DFT results

Ti2CN [C2/m], O substituting for N, 25% O by DFT (PBEsol) -> length of lattice vector a 9.968 angstrom, lattice constant b 3.009 angstrom, unit cell dimension c 5.210 angstrom, average bond length at the dopant site (6 nearest neighbors) 2.171 angstrom, lattice volume change on a per-atom basis 0.354 %
rhombohedral NaNO3 [R32, No. 155], substitutional silicon impurity at the nitrogen site (Si_{N}), 1 in 9 by DFT (PBE) -> length of lattice vector a 5.176 angstrom, unit cell dimension c 8.992 angstrom, average bond length at the dopant site (3 nearest neighbors) 1.576 angstrom, lattice volume change on a per-atom basis 2.498 %
monoclinic In2Al3As5 [C2, No. 5], substitutional gallium impurity at the aluminum site (Ga_{Al}) (site 1 of 2), 1 in 9 by DFT (PBE) -> length of lattice vector a 13.17 angstrom, lattice constant b 5.908 angstrom, unit cell dimension c 9.316 angstrom, average bond length at the dopant site (4 nearest neighbors) 2.498 angstrom, lattice volume change on a per-atom basis 0.100 %
hexagonal Ru5Ir [P-6m2, No. 187], substitutional silver impurity at the ruthenium site (Ag_{Ru}) (site 2 of 3), 20% Ag by DFT (PBEsol) -> length of lattice vector a 2.707 angstrom, unit cell dimension c 13.23 angstrom, average bond length at the dopant site (12 nearest neighbors) 2.784 angstrom, lattice volume change on a per-atom basis 4.092 %
rock-salt TiN, substitutional sulfur impurity at the nitrogen site (S_{N}), 1 in 16 by DFT (PBEsol) -> length of lattice vector a 4.256 angstrom, average bond length at the dopant site (6 nearest neighbors) 2.309 angstrom, lattice volume change on a per-atom basis 3.727 %
thortveitite-type In2Ge2O7 [C2/m], N substituting for O (site 2 of 3), 4.76% N by DFT (PBE) -> length of lattice vector a 6.735 angstrom, lattice constant b 9.010 angstrom, unit cell dimension c 5.033 angstrom, average bond length at the dopant site (2 nearest neighbors) 1.840 angstrom, lattice volume change on a per-atom basis 0.107 %
Bi3Sb3Se4Te5, sheet by DFT (LDA) -> length of lattice vector a 4.148 angstrom, lattice constant b 21.57 angstrom, average nearest-neighbor distance 2.920 angstrom, distance between the outermost atomic planes 7.205 angstrom, average nearest-neighbor distance around Bi (CN = 6) 3.017 angstrom
MgCeLuGe2 [Cmmm], Si substituting for Ge (next to 4 Ce, 1 Ge, 2 Lu and 2 Mg), 25% Si by DFT (PBEsol) -> length of lattice vector a 9.989 angstrom, lattice constant b 10.27 angstrom, unit cell dimension c 4.205 angstrom, average bond length at the dopant site (9 nearest neighbors) 2.902 angstrom, lattice volume change on a per-atom basis -0.862 %
cubic Ag [Fm-3m, No. 225], substitutional lithium (Li_{Ag}), 12.5% Li by DFT (PBE) -> length of lattice vector a 4.125 angstrom, average bond length at the dopant site (12 nearest neighbors) 2.917 angstrom, lattice volume change on a per-atom basis -1.752 %
cubic ScNi2 [Fd-3m, No. 227] by DFT (PBEsol) -> length of lattice vector a 6.815 angstrom [measured: a = 6.926 Å (diffraction)]
trigonal Mg4S3Te [P3m1, No. 156] by DFT (PBEsol) -> length of lattice vector a 4.132 angstrom, unit cell dimension c 13.48 angstrom
Fe5Co3 [Im-3m], Mn substituting for Co, 1 in 12 by DFT (PBEsol) -> length of lattice vector a 5.603 angstrom, average bond length at the dopant site (8 nearest neighbors) 2.425 angstrom, lattice volume change on a per-atom basis 0.006 %